Calculated properties

compound & space group & theory & V/N [Å³ per atom] & lab value \\
\hline
defect chalcopyrite CdGa$_2$S$_4$ & - & r2SCAN+rVV10 & 22 & volume 22.37 Å³/atom (diffraction) \\
BaGe$_2$ & P6/mmm, hexagonal & r2SCAN+rVV10 & 28 & BaGe2 (I41/amd): volume 27.93 Å³/atom (diffraction) \\
CuTaF$_6$ & P312, trigonal & r2SCAN & 14 & - \\
Ruddlesden–Popper Sr3Ti2O7 & I4/mmm & r2SCAN & 13 & volume 12.92 Å³/atom (diffraction) \\